Simulation summary

Ti2CTeSe (space group Cmcm) was studied in PET-MAD-S 1.6 (machine-learned potential) (remark: doubtful: it includes the strain energy of another functional's geometry), where its mixing enthalpy with respect to I4/mmm Ti2CTe2 and I4/mmm Ti2CSe2 equals -8.543 meV/atom.

Within PW91, the ZrHfN2 (110) surface (space group P4/mmm) (film thickness 9.0 Å) (remark: doubtful: it includes the strain energy of another functional's geometry) is found to have a specific surface energy of 1.41 J/m^2.

A sheet of Zr4S4Te3Se was studied in PBEsol, where its mean NN distance equals 2.626 angstrom, its thickness between the outermost atoms equals 3.746 angstrom, its length of lattice vector a equals 7.474 angstrom, its cell length b equals 12.96 angstrom, its average nearest-neighbor distance around Se (CN = 3) equals 2.684 angstrom and its average nearest-neighbor distance around Te (CN = 3) equals 2.907 angstrom.

Within HSE03, CuAu-I-type Ga2SbAs (remark: doubtful: it includes the strain energy of another functional's geometry) is found to have a mixing enthalpy with respect to F-43m GaAs and F-43m GaSb of 34.78 meV/atom.

Within LDA, In2Sc3YP5N (space group C2/m) is found to have a D(E) averaged from about 0.4 eV below to about 0.4 eV above E_F of 0.212 states/eV per atom.

Within PBEsol, the phenacite-type germanium nitride (0001) surface (film thickness 4.6 Å) is found to have a conduction band minimum below the vacuum level of 5.67 eV.

the beta-GaInO3 (001) surface (film thickness 5.9 Å) was studied in rev-vdW-DF2, where its E_vac − E_VBM equals 6.90 eV.

Within PBE+D3(BJ), an atomically thin sheet of MgSn3O4 (space group Amm2) (2L) is found to have a cleavage energy E_cl of 0.48 J/m^2.

Within LDA, TiMo3CN3 (space group P3m1) (remark: doubtful: it includes the strain energy of another functional's geometry) is found to have a formation energy per atom of -0.90 eV/atom.

W4MoN5 (space group P-6m2) was studied in PBEsol, where its D(E) averaged from about 0.4 eV below to about 0.4 eV above E_F equals 0.517 states/eV per atom.

Within HSE06@PBE, the gamma-aluminum hydride (010) surface (film thickness 3.7 Å) is found to have a conduction band minimum below the vacuum level of 2.54 eV.

Within r2SCAN, InGa2PAs2 (space group Imm2) is found to have a volume per atom of 23.6 Å3/atom.

Within optB88-vdW, MoW2NbSe8 (space group P3m1) is found to have a D(E) averaged from about 0.4 eV below to about 0.4 eV above E_F of 0.217 states/eV per atom.

Al4N3F3 (space group C2) was studied in PET-MAD-S 1.6 (machine-learned potential), where its lowest zone-center optical phonon frequency (negative if imaginary) equals 146.8 cm-1.

Within PBEsol, the (100) facet of tantalum tetratelluride (TaTe4) (space group P4/mcc) (film thickness 13.3 Å) is found to have a work function φ of 4.76 eV.

An atomically thin sheet of PtAsBr (space group P3m1) (4L) was studied in optB88-vdW (remark: doubtful: the smearing may have much effect on the result), where its calculated E_gap equals 0.00 eV.

Within SCAN, an atomically thin sheet of GaIn5TeSe5 (remark: doubtful: it includes the strain energy of another functional's geometry) is found to have a formation energy per atom of -0.56 eV/atom.

Within PBEsol, a (110) thin film of AlPd (about 9 Å thick, with titanium in place of the outermost aluminum) is found to have a D(E) averaged from about 0.2 eV below to about 0.2 eV above E_F of 0.745 states/eV per atom.

Mo2TaW3B2P2 (space group Pm) was studied in PBEsol, where its volume per atom equals 12.8 Å3/atom.

Within r2SCAN, F substituting for O (site 4 of 4) in Na2HPO4 (space group P21) (1 in 16) (remark: doubtful) is found to have a ΔE_sub of 3.16 eV.

A neutral Se vacancy defect (VSe) in a sheet of HfSeTe (+2% in-plane biaxial strain, 36-atom supercell) was studied in PBEsol (remark: doubtful), where its work function φ equals 4.69 eV.

A (110) thin film of mercury sulfide (HgS) (film thickness ~12 Å) was studied in HSE06@PBE, where its calculated E_gap equals 1.15 eV.

Ge3Si7 (space group Imm2) was studied in PBE, where its formation energy per atom equals 0.02 eV/atom.

Within PBEsol, In3AlP2As2 (space group Fmm2) is found to have a volume per atom of 25.3 Å3/atom.

Within PBEsol, the monoclinic wolframite scandium niobate (001) surface (film thickness 10.1 Å) is found to have a specific surface energy of 1.30 J/m^2.

GaInSSe (space group P63mc) was studied in PBE+D3(BJ), where its formation energy per atom equals -0.55 eV/atom.

bismuth tellurochloride (BiTeCl) (space group P63mc) was studied in PET-OMat-S (machine-learned potential) (remark: doubtful: it includes the strain energy of another functional's geometry), where its formation energy per atom equals -0.66 eV/atom. Measurements on it find a formation enthalpy of -165.2 kJ/mol, or -0.5709 eV/atom (298 K, from decomposition vapour pressure data).

Li2ZnCl4 (space group Fd-3m) was studied in PBE+D3, where its calculated E_gap equals 4.30 eV.

the Pb2SSe (11-20) surface (space group R-3m) (film thickness 8.5 Å) was studied in HSE06, where its conduction band minimum below the vacuum level equals 3.24 eV.

AlInPAs (space group Cc) was studied in PBEsol, where its length of lattice vector a equals 8.162 angstrom, its cell length b equals 8.161 angstrom and its cell parameter along the c axis equals 7.034 angstrom.

The (11-20) surface of Mg4TeSe3 (space group R3m) (6.5 Å film) was studied in HSE06, where its calculated E_gap equals 3.14 eV.

Within PBE, a neutral H vacancy defect (VH) in rokühnite (H4FeO2Cl2) (36-atom host supercell) is found to have a calculated largest gap near E_F of 0.441 eV and a calculated E_LUMO − E_HOMO of 0.000 eV.